Computed values

Within PBEsol, the (100) YSc2In3N6 surface (space group No. 12) (20.9 Å thick film) is found to have a surface energy σ of 1.2 J m-2.
Within r2SCAN, the (010) surface of InAlN2 (space group Cm) (8.3 Å film) is found to have a calculated minimum direct energy gap of 1.397 eV. When Al0.5In0.5N (alloy, wurtzite, P63mc) is measured, the optical gap is 2.56 eV (film, sputtered on sapphire, degenerate n-type 10^20-10^21 cm-3, Burstein-Moss shifted).
A Br substitutional on Se (BrSe) (next to 4 Zn) in ordered Cd0.25Zn0.75Se (space group No. 25) (biaxially strained by +1.2% in the (100) plane ({110} in cubic notation), substituted fraction 1/16) was studied in PBEsol (remark: doubtful: it includes the strain energy of another functional's geometry), where its substitutional energy equals 0.8 eV.
Within PET-MAD-S 1.6+D3(BJ) (machine-learned potential), AlInGa6N8 (space group Cm) is found to have an average volume per atom of 12 A^3/atom.
The (11-20) surface of beta-MoSi2 (space group P6222) (6.1 Å film) was studied in PBE, where its work function equals 4.3 eV. As measured, MoSi2 (I4/mmm) has a work function of 4.5 eV.
Within PBEsol, a Ti substitutional on Hf (TiHf) (next to 2 N and 4 O) in Hf3N2O3 (space group No. 63) (1-in-12 replacement) is found to have a unit-cell edge length a of 4.015 Å, a lattice parameter b of 10.44 Å, a cell parameter along the c axis of 10.38 Å, an average of the 6 shortest interatomic distances from the doping site of 2.027 Å and a relative change in mean atomic volume of -1.541 %.
Sn substituting for In in In2GaTe3 (space group P-3m1) (12.5% Sn) was studied in PBE, where its D(E) averaged from about 0.4 eV below to about 0.4 eV above EF equals 0.452 states/eV per atom.
In3GaSe3S (space group No. 6) was studied in PBE+D3(BJ), where its mean interlayer distance equals 8.168 Å.
Within PBE, the (0001) hcp cobalt surface (space group No. 194) (14.1 Å thick film) is found to have a D(E) averaged from about 0.2 eV below to about 0.2 eV above EF of 0.894 states/eV per atom, a spin polarization around the Fermi energy of -64.96 % and a largest single-site spin moment (m_max) of 1.751 μB.
PdAu2AgCu2Sn2 (space group No. 6) was studied in PET-OMAD-S (machine-learned potential), where its formation enthalpy equals -0.1 eV/atom.
Neutral antisite S on the Se sublattice (SSe) (next to 4 Zn) in HgZnSSe (space group No. 156) (vs. pure elements, 32 atoms/cell) was studied in r2SCAN+rVV10, where its ΔEf equals -0.3 eV.
Within PBEsol, Ti4CdAlC2 (space group No. 187) is found to have a unit-cell edge length a of 3.050 Å and a cell parameter along the c axis of 14.00 Å.
Within PBEsol, ordered Sn0.5Ge0.5Sb (space group No. 160) is found to have a D(E) averaged from about 0.2 eV below to about 0.2 eV above EF of 0.360 states/eV per atom.
A neutral Si vacancy (next to 4 Si) in Si3C (space group P-4m2) (32-atom cell) was studied in r2SCAN, where its D(E) averaged from about 0.4 eV below to about 0.4 eV above EF equals 0.075 states/eV per atom.
CsGaTeS (space group No. 9) was studied in PET-OMat-S+D3(BJ) (machine-learned potential), where its elastic Debye temperature θD equals 119.4 K.
Within LDA, the (11-20) surface of Sn2SiGe3 (space group P3m1) (8.4 Å film, hydrogen-capped) (remark: doubtful: it includes the strain energy of another functional's geometry) is found to have an excess energy per unit surface area vs. the bulk and free H2 molecules of 0.171 J m-2.
Within PBE, Zr substituting for Ti in alpha-Ti (space group P63/mmc) (1 in 36) is found to have a D(E) averaged from about 0.4 eV below to about 0.4 eV above EF of 1.262 states/eV per atom.
Within PBEsol, a N substitutional on O (NO) (site 3 of 8) in Y2TaNbO8 (space group No. 1) (1-in-16 replacement) is found to have a net μ_spin per cell of 1 μB and a largest single-site spin moment (m_max) of 0.467 μB.
Nb2CN (space group No. 38) was studied in PBEsol, where its D(E) averaged from about 0.4 eV below to about 0.4 eV above EF equals 0.501 states/eV per atom.
A sheet of WS2 (space group P63/mmc) (5 layers) was studied in PBE+D3(BJ), where its E_vac − E_CBM equals 4.1 eV. Experimentally, WS2 (R3m) has an electron affinity of 3.62 eV (film, 1 layer, inverse photoemission with UPS).
AuCu3Sn4 (space group No. 164) was studied in WC, where its D(E) averaged from about 0.4 eV below to about 0.4 eV above EF equals 0.331 states/eV per atom.
A neutral Sn interstitial in SiSn (space group P1) (24-atom cell, Si-rich) was studied in PBE (remark: doubtful: it includes the strain energy of another functional's geometry), where its ΔEf equals 1.9 eV.
the (010) Cd2HgS2Se surface (space group No. 8) (6.2 Å thick film) was studied in PET-MAD-S 1.6 (machine-learned potential), where its surface energy σ equals 0.4 J m-2.
Within PET-OMat-S (machine-learned potential), a free-standing 2D crystal of SnMgTiTe4 (space group No. 160) (1L) (remark: doubtful: it includes the strain energy of another functional's geometry) is found to have a formation enthalpy of -0.5 eV/atom.
the (111) NiCu2 surface (space group No. 225) (12.7 Å thick film) was studied in PBE, where its surface energy σ equals 1.0 J m-2.
the (001) B20 ruthenium monosilicide surface (9.4 Å thick film) was studied in PBEsol, where its surface energy σ equals 2.4 J m-2.
A Ta substitutional on Ti (TaTi) in ilmenite-type nickel titanium oxide (1-in-8 replacement) was studied in AM05, where its net μ_spin per cell equals 15 μB and its largest single-site spin moment (m_max) equals 1.443 μB.
Within r2SCAN+D3(BJ)-ATM, a (001)-oriented film of zirconium orthosilicate (around 13 angstroms thick, outermost oxygen swapped out for sulfur) is found to have an ionization energy of 6.2 eV.
Within HSE06@PBE, SnSi5C6 (space group No. 157) is found to have a calculated width of the largest electronic gap close to EF of 3.340 eV and a calculated ε(lowest unoccupied) − ε(highest occupied) of 3.340 eV.
Within PBE, Rb2Sn2O3 (space group R-3m) is found to have a calculated width of the largest electronic gap close to EF of 1.231 eV and a calculated ε(lowest unoccupied) − ε(highest occupied) of 1.231 eV.
Within r2SCAN, a Br substitutional on Te (BrTe) (10-fold site) in In4PbTe3 (space group No. 140) (8.33% Br-doped) is found to have a calculated ε(lowest unoccupied) − ε(highest occupied) of 0.000 eV.
CrMoN2 (space group P63/mmc) was studied in LDA (remark: doubtful), where its D(E) averaged from about 0.4 eV below to about 0.4 eV above EF equals 0.641 states/eV per atom.